[r²SCAN] Pt6PbSi2 (P-6): average volume per atom = 16.0 Å^3/atom
[SevenNet-0 (machine-learned potential)] AgTaP2 (R-3m): average volume per atom = 18.1 Å^3/atom
[MACE-MPA-0 (machine-learned potential)] Pr2MgSnO6 (P4/mmm): average volume per atom = 12.9 Å^3/atom
[GGA-PBEsol] ZrTi3O8 (P2), at 5 GPa: average volume per atom = 10.4 Å^3/atom
[GGA-PBEsol] wurtzite ZnTe (P63mc), at 2 GPa: average volume per atom = 26.9 Å^3/atom [measured: ZnTe (P63mc) at ambient pressure: volume 27.59 Å³/atom (diffraction)]
[MACE-MPA-0+D3(BJ) (machine-learned potential)] Y2TaNbO8 (P2), at 12 GPa: average volume per atom = 11.6 Å^3/atom
[LAK] HfMn (P-6m2) (remark: not the ground state): average volume per atom = 20.2 Å^3/atom
[GGA-PBE] Si4Ge3C (P-43m), uniaxial strain ε = -1% along [111]: average volume per atom = 18.5 Å^3/atom
[GGA-PBEsol] α-WSi2: average volume per atom = 13.3 Å^3/atom [measured: volume 13.48 Å³/atom (diffraction)]
[GGA-PBE] PrFeTl (Pnma): average volume per atom = 23.9 Å^3/atom
[GGA-PBEsol] TaSb2 (C2/m): average volume per atom = 22.1 Å^3/atom
[GGA-PBEsol] CSi5 (I-4m2): average volume per atom = 16.4 Å^3/atom